Compound & Symmetry & Case & measured & Theory & Volume [Å³/atom] \\
\hline
C$_4$H$_6$Cl$_{10}$Si$_4$ & P-1 & at 2 GPa & C4H6Cl10Si4 (P-1) at ambient pressure: volume 18.94 Å³/atom (293 K, diffraction) & rVV10 & 16 \\
V3WSi2C6 & P3m1 & P3m1 order with 17% unlike pairs & - & PBEsol & 11 \\
BiO2 & C2/c & +3% biaxial strain in the (100) plane & unstrained BiO2 (C2/c): volume 13.98 Å³/atom (diffraction) & MACE-MPA-0 (machine-learned potential) & 17 \\
Mo4C3 & R-3m & - & - & HSE12+SOC & 11 \\